Calculated properties

We ran PET-OMAD-S+D3(BJ) (machine-learned potential) on rock salt rubidium fluoride (-1% axial strain in the [001] direction) and found that its volume per atom is 21.0 Å3/atom. Experimentally, unstrained RbF (Fm-3m) has a volume of 22.43 Å³/atom (diffraction).
We ran HSE06 on MgIn$_{2}$CdCl$_{6}$ in #146 and found that its volume per atom is 26.4 Å3/atom.
When Ir2Ag3 in R-3m is calculated with PBEsol, the volume per atom is 15.3 Å3/atom.
When CaMgAl$_{4}$ in #216 is calculated with OFR2, the volume per atom is 19.6 Å3/atom.
We ran r²SCAN+rVV10 on PoSe$_{2}$ in #166 (+2% axial strain in the [1$\bar{1}$00] direction) and found that its volume per atom is 29.7 Å3/atom.
When Ca$_{6}$CTeCl$_{6}$ in #123 is calculated with r2SCAN, the volume per atom is 26.6 Å3/atom.
When Nb$_{3}$Rh in #63 is calculated with PBEsol, the volume per atom is 16.4 Å3/atom. As measured, Nb3Rh (Pm-3n) has a volume of 16.73 Å³/atom (diffraction).
When Sc$_{6}$Ru$_{4}$FeCo in #123 (+1% axial strain in the [100] direction) is calculated with HSE06 (remark: doubtful: the cell isn't fully relaxed), the volume per atom is 16.9 Å3/atom.
When La$_{2}$Hf$_{2}$O$_{7}$ (lanthanum hafnate) in #12 is calculated with CHGNet 0.3.0 (machine-learned potential), the volume per atom is 18.3 Å3/atom.
We ran revTPSS on fct iron platinum and found that its volume per atom is 13.5 Å3/atom. Experiment gives it a volume of 13.80 Å³/atom (diffraction).
When thortveitite-type Sc2Ge2O7 in C2/m (at 3 GPa) is calculated with rigid-ion Morse (force field), the volume per atom is 12.4 Å3/atom.
When rock salt mercuric oxide (under an applied pressure of 16 GPa) is calculated with PBEsol, the volume per atom is 13.0 Å3/atom. As measured, HgO (Imm2) at ambient pressure has a volume of 16.13 Å³/atom (diffraction).
When Mg$_{4}$Sn$_{3}$S$_{7}$ in #44 (under an applied pressure of 0.5 GPa) is calculated with r²SCAN+D3(BJ)-ATM, the volume per atom is 20.5 Å3/atom.
When In$_{2}$TiF$_{6}$ in #164 (+1.6% axial strain in the [1$\bar{1}$00] direction) is calculated with HSE06, the volume per atom is 16.9 Å3/atom.
We ran r²SCAN+rVV10 on SnCo$_{2}$SeS$_{2}$ in #12 and found that its volume per atom is 16.5 Å3/atom.
We ran r2SCAN on HfPdSi in #62 (+3% isotropic strain within the (001) plane) and found that its volume per atom is 16.6 Å3/atom. Measurements on unstrained HfPdSi (Pnma) find a volume of 16.05 Å³/atom (diffraction).
We ran PBEsol on Y$_{3}$PdNiCuGa$_{3}$ in #174 and found that its volume per atom is 18.1 Å3/atom.
We ran rev-vdW-DF2 on Sn$_{2}$N$_{2}$BrI in #25 and found that its volume per atom is 23.1 Å3/atom.
We ran PBEsol on MoAu$_{8}$ in #139 and found that its volume per atom is 16.9 Å3/atom.
We ran CHGNet 0.3.0 (machine-learned potential) on Ba$_{2}$Fe$_{2}$OSe$_{2}$H$_{2}$ in #139 and found that its volume per atom is 19.4 Å3/atom.
When C$_{10}$H$_{24}$Cu$_{2}$N$_{4}$O$_{8}$ in #2 (under an applied pressure of 2 GPa) is calculated with HSE06+D3(BJ) (remark: not the ground state), the volume per atom is 7.7 Å3/atom. Experimentally, C10H24Cu2N4O8 (P-1) at ambient pressure has a volume of 8.57 Å³/atom (123 K, diffraction).
When TaAl in #123 is calculated with r2SCAN, the volume per atom is 16.6 Å3/atom.
When Ni$_{3}$In$_{4}$Sn in #99 (+1.5% axial strain in the [110] direction) is calculated with r2SCAN, the volume per atom is 18.2 Å3/atom.
When SrAlB2O6 in R-3 (at 2 GPa) is calculated with LDA, the volume per atom is 10.1 Å3/atom.